First-principles data

Formula & Space group & Method & Remark & Mean atomic volume [Å³/atom] & measured \\
\hline
tetragonal zirconia & - & r²SCAN+D3(BJ) & - & 11.2 & volume = 11.13 Å³/atom (diffraction) \\
Zn2SeTe & P3m1 & PET-MAD-S 1.6 (machine-learned potential) & - & 25.6 & - \\
Ca2SeSO6 & Pmn21 & PBE & - & 14.7 & - \\
NbMo & Cmmm & PBEsol & - & 16.2 & - \\
In8Al2P6Sb3As & Pm & PET-MAD-S 1.6 (machine-learned potential) & - & 27.4 & - \\
InGaAs$_{2}$ & Cm & r2SCAN & - & 25.6 & - \\
B2 SmCd & - & PET-OMat-S (machine-learned potential) & - & 27.8 & volume = 27.44 Å³/atom (diffraction) \\
AlGa5PAs2Sb3 & Pm & PBE & - & 26.3 & - \\
Rb$_{2}$KF$_{3}$ & C2/c & r2SCAN & - & 21.2 & - \\
Cs$_{2}$PbSnCl$_{6}$ & P4/mmm & PBE & - & 37.2 & - \\
FeYAsS & P4/nmm & SevenNet-l3i5 (machine-learned potential) & doubtful: it relaxed to a cell whose proportions differ from the given one's by over 8% & 18.3 & - \\
Si$_{3}$GeC$_{2}$ & Cm & GFN1-xTB (tight binding) & doubtful: it relaxed to a cell whose proportions differ from the given one's by over 8% & 14.6 & - \\
SnSSe & Cm & PET-OMat-S+D3(BJ) (machine-learned potential) & - & 24.4 & - \\
iridium (Ir) & - & r2SCAN & - & 14.2 & volume = 14.15 Å³/atom (diffraction) \\
HfSnGe$_{2}$O$_{8}$ & I-4m2 & PBEsol & - & 11.5 & - \\
HfSn3Si2Ge2O16 & Pmm2 & MACE-MPA-0 (machine-learned potential) & - & 10.7 & - \\
CaCu$_{5}$ & P6/mmm & revPBE & - & 15.9 & - \\
ScGa2YN4 & P-42m & PET-MAD-S 1.6 (machine-learned potential) & - & 13.7 & - \\
Mg$_{4}$SnGeO$_{4}$Se$_{4}$ & Cm & SevenNet-l3i5 (machine-learned potential) & - & 21.7 & - \\
La$_{4}$N$_{3}$F$_{3}$ & P2/m & PET-MAD-S 1.6 (machine-learned potential) & - & 17.5 & - \\
Nb$_{2}$Cd$_{3}$SbP$_{3}$ & R3m & r2SCAN & - & 23.5 & - \\
PdIrCo$_{6}$ & Pmm2 & SevenNet-l3i5 (machine-learned potential) & - & 12.2 & - \\
ZrHf2TiN4 & Cm & PBE & - & 11.3 & - \\
MgSiO3 & C2/m & MACE-MPA-0 (machine-learned potential) & - & 9.4 & MgSiO3 (Pbca): volume = 10.40 Å³/atom (diffraction) \\